LaPt2B2C (I4/mmm): calculated and measured properties

Lattice constant c. Calculations give 10.76 Å with PBE, 10.76 Å with r2SCAN and 10.69 Å with PBEsol. Measurements give 10.705 Å.

Lattice constant a. Calculations give 3.882 Å with r2SCAN, 3.897 Å with PBE and 3.853 Å with PBEsol. Experiment gives 3.868 Å.

Superconducting temperature. Calculations give 9.7 K with isotropic Eliashberg theory in r2SCAN, 5.4 K with isotropic Eliashberg theory in PBEsol, 7.1 K with anisotropic Eliashberg theory in PBEsol and 12.1 K with anisotropic Eliashberg theory in r2SCAN. Experiment gives 10 K (LuNi2B2C type).